{"formula": "clinopyroxene CaFeO₆Si₂", "xc": "HSEsol", "ε∞": 3.06}
{"formula": "rock-salt InTe", "xc": "PBEsol", "remark": "without LO-TO splitting", "ω_max(Γ) [1/cm]": 90}
{"formula": "cubic KO₃Ta", "xc": "HSE06+D3", "remark": "the highest polar mode's", "TO phonon wavenumber at the Brillouin zone centre [1/cm]": 553}
{"formula": "monoclinic KP₃Si₂", "sg": "C2/c", "xc": "HSE06+D3", "ΔEf [eV per atom]": -0.43}
{"formula": "rhombohedral F₃Ga", "case": "on the r2SCAN structure", "experiment": "band gap 9.6 eV (rhombohedral)", "xc": "PBE0", "computed energy band gap [eV]": 8.51}
{"formula": "Mn7SiO12", "sg": "I41/acd", "xc": "r2SCAN", "net magnetization [μB per atom]": 1.45}
{"formula": "zinc-blende AsIn", "sg": "F-43m", "case": "on the r2SCAN+rVV10 structure", "experiment": "band gap 0.35 eV (298 K)", "xc": "QSGW with the vertex", "computed energy band gap [eV]": 0.45}
{"formula": "zinc-blende InP", "sg": "F-43m", "case": "on the r2SCAN+rVV10 structure", "experiment": "electronic permittivity 9.52 (cubic)", "xc": "r2SCAN with spin-orbit coupling", "remark": "by independent particles and with the shift to HSE06's gap", "ε∞": 9.07}
{"formula": "rhombohedral Bi₂MnTe₄", "sg": "R-3m", "xc": "PBE+D3", "remark": "D3 may have made this false; in its own antiferromagnetic order", "net magnetization [μB per atom]": 0.00}
{"formula": "NaB15", "sg": "Imma", "xc": "r2SCAN", "atomization energy per atom [eV per atom]": 5.95}
{"formula": "monoclinic GdH₂NO₅", "sg": "P2₁", "xc": "HSE06+D3", "ΔEf [eV per atom]": -1.57}
{"formula": "chalcostibite CuS₂Sb", "experiment": "CuS2Sb (chalcostibite, Pnma): highest zone-centre phonon 335 cm⁻¹ (film, Raman)", "xc": "r2SCAN+D4", "remark": "without LO-TO splitting", "ω_max(Γ) [1/cm]": 347}
{"formula": "1T-Se₂Ti", "sg": "P-3m1", "experiment": "volume 21.60 Å³/atom (diffraction)", "xc": "RPBE", "remark": "it relaxed far from the starting structure", "average volume per atom [Å³/atom]": 30.7}
{"formula": "orthorhombic O₁₈Pb₂Se₅V₃", "sg": "Pnma", "xc": "HSE06", "computed minimum direct band gap [eV]": 3.97}
{"formula": "orthorhombic Ba₂BiInS₅", "sg": "Cmc2₁", "experiment": "a = 4.253, b = 18.252, c = 12.685 Å (293 K, diffraction, on the paper's own axes)", "xc": "r2SCAN", "b [angstrom]": 18.510, "cell length c [angstrom]": 12.899}
{"formula": "cervantite (O₂Sb)", "experiment": "O2Sb (phase not stated): cohesive energy 4.1853 eV per atom (0 K)", "xc": "r2SCAN", "atomization energy per atom [eV per atom]": 4.20}
{"formula": "GdAgGe", "sg": "P-62m", "experiment": "volume 20.92 Å³/atom (diffraction)", "xc": "RPBE", "average volume per atom [Å³/atom]": 22.2}
{"formula": "cubic F₃Sc", "sg": "Pm-3m", "case": "on the r2SCAN structure", "xc": "r2SCAN with independent particles and G0W0's gap, where absorption reaches 1 per μm", "remark": "by direct transitions alone, 0.52 eV above the indirect gap", "computed Eg^opt [eV]": 12.21}
{"formula": "cubic spinel CdCr₂O₄", "experiment": "highest zone-centre phonon 647 cm⁻¹ (cubic spinel, single crystal, 290 K, Raman scattering)", "xc": "BLYP", "remark": "without LO-TO splitting", "ω_max(Γ) [1/cm]": 631}
{"formula": "monoclinic B₃Cd₄GdO₁₀", "sg": "Cm", "xc": "vdW-DF3-opt2", "net magnetization [μB per atom]": 0.39}
{"formula": "FeB-type BMn", "sg": "Pnma", "experiment": "saturation moment per atom 0.915 μB (FeB type)", "xc": "r2SCAN+rVV10", "net magnetization [μB per atom]": 1.04}
{"formula": "Ba₂GdNbO₆ double perovskite", "sg": "I4/m", "xc": "HSEsol", "ε∞": 4.32}
{"formula": "rhombohedral GeO₄Zn₂", "sg": "R-3", "experiment": "a = 14.22, c = 9.48 Å", "xc": "BEEF-vdW", "a-axis lattice constant [angstrom]": 14.502, "cell length c [angstrom]": 9.699}
{"formula": "reedmergnerite (BNaO₈Si₃)", "xc": "PBE", "elastic constant C33 [GPa]": 107, "elastic constant C44 [GPa]": 55.6, "elastic constant C66 [GPa]": 34.7}